Simulation summary

Calculations on tetragonal Fe1 Ga10 La2 [I4/mmm] with r2SCAN yield a shear modulus G of 34.3 GPa, a Young's modulus of 89.8 GPa, a Poisson ratio (ν) of 0.31, a ρ of 6.83 g/cm^3, a bulk modulus of 77.7 GPa and an elastic anisotropy index Aᵁ of 0.15.

With r2SCAN, we obtain for hexagonal Ba1 O3 Pt1 [P63cm] a shear modulus G of 38.7 GPa, a Young's modulus of 99.6 GPa, a Poisson ratio (ν) of 0.29, a ρ of 8.15 g/cm^3, a bulk modulus of 74.8 GPa and an elastic anisotropy index Aᵁ of 1.1.

Calculations on monoclinic Cu1 Sc2 Zn2 [C2/m] with r2SCAN yield a shear modulus G of 24.6 GPa, a Young's modulus of 67.4 GPa, a Poisson ratio (ν) of 0.37, a ρ of 5.39 g/cm^3, a bulk modulus of 86.1 GPa and an elastic anisotropy index Aᵁ of 11.

With r2SCAN+U, we obtain for cubic Cr1 La1 O3 [Pm-3m] a shear modulus G of 120 GPa, a Young's modulus of 301 GPa, a Poisson ratio (ν) of 0.25, a ρ of 6.82 g/cm^3, a bulk modulus of 202 GPa and an elastic anisotropy index Aᵁ of 0.22. Experiment gives Cr1 La1 O3 (Pnma) a density of 6.65 g/cm³ (theoretical full density) and a bulk modulus of 188 GPa (high-pressure neutron powder diffraction at room temperature).

Calculations on tetragonal ordered YTiGe0.5Si0.5 [P4mm] with r2SCAN yield a shear modulus G of 62.0 GPa, a Young's modulus of 152 GPa, a Poisson ratio (ν) of 0.23, a ρ of 4.96 g/cm^3, a bulk modulus of 92.4 GPa and an elastic anisotropy index Aᵁ of 0.55.

With r2SCAN+rVV10, we obtain for C12H26Cl4N2O2Pt [P-1] a shear modulus G of 4.6 GPa, a Young's modulus of 12.1 GPa, a Poisson ratio (ν) of 0.31, a ρ of 1.97 g/cm^3, a bulk modulus of 10.1 GPa and an elastic anisotropy index Aᵁ of 1.3.

Calculations on tetragonal Au1 Ga1 Mg4 [P4/mmm] with r2SCAN yield a shear modulus G of 18.6 GPa, a Young's modulus of 49.8 GPa, a Poisson ratio (ν) of 0.34, a ρ of 4.57 g/cm^3, a bulk modulus of 52.1 GPa and an elastic anisotropy index Aᵁ of 0.20.

Calculations on monoclinic Co1 O6 Sr1 Te1 [C2] with r2SCAN+U yield a shear modulus G of 52.4 GPa, a Young's modulus of 136 GPa, a Poisson ratio (ν) of 0.29, a ρ of 5.15 g/cm^3, a bulk modulus of 102 GPa and an elastic anisotropy index Aᵁ of 1.0.